Volume, by material and method

LiSm2IrO6 (P21/c). Calculations give 12.03 Å³/atom with DFT (PBE) and 11.74 Å³/atom with r2SCAN meta-GGA. Experiment gives 11.79 Å³/atom (diffraction).

Sr7Re4O19 (C2/m). Calculations give 13.05 Å³/atom with r2SCAN meta-GGA. In the lab it is 13.08 Å³/atom (diffraction).

Li3BN2 (P42/mnm). Calculations give 9.45 Å³/atom with DFT (PBE), 9.21 Å³/atom with HSE06 hybrid DFT, 9.27 Å³/atom with r2SCAN meta-GGA, 8.768 Å³/atom with DFT-LDA and 9.435 Å³/atom with PET-OMat-S (machine-learned potential). Experiment gives 9.45 Å³/atom (diffraction).

chalcopyrite CdGeP2. Calculations give 24.52 Å³/atom with BLYP, 22.43 Å³/atom with PBE0, 21.58 Å³/atom with DFT-LDA, 22.16 Å³/atom with DFT (PBEsol) and 23.11 Å³/atom with DFT (PBE). In the lab it is 22.15 Å³/atom (diffraction).